Computed values

At the DFT (PBE) level, trigonal Ga₃InN₄ (No. 156) (-0.5% biaxial strain in the (0001) plane) shows a computed minimum direct band gap of 0.613 eV. Experimentally, Ga3InN4 (alloy, P63mc) has a band gap of 2.55 eV (film, 105 nm, 295 K, optical transmission).
According to GW (G₀W₀@PBE), monoclinic Hf₂PtS₈Sn (No. 10) (-2.4% uniaxial strain along [100]) has a computed minimum direct band gap of 1.490 eV.
At the HSE06 hybrid DFT level, InAl2As3 (I-4m2) (on the lattice of InAl2Sb3) shows a computed minimum direct band gap of 0.170 eV.
At the PBEsol0 level, trigonal AlBGaP₃ (No. 156) shows a computed minimum direct band gap of 2.238 eV.
At the DFT (PBEsol) level, rhombohedral Ga₂InO₆Sc (No. 146) (-3% biaxial strain in the (0001) plane, other dimensions held) shows a computed minimum direct band gap of 3.356 eV.
According to DFT-LDA, Ga3AlP4 (P3m1) (-2% uniaxial strain along [0001]) has a computed minimum direct band gap of 1.248 eV.
According to HSE06@PBE, tetragonal O₃PbZr (No. 99) has a computed minimum direct band gap of 3.744 eV.
According to DFT (PBEsol), Sr2YTaO6 (Amm2) has a computed minimum direct band gap of 2.342 eV. Experimentally, Sr2YTaO6 (P21/c) has a band gap of 4.7 eV (powder, diffuse reflectance).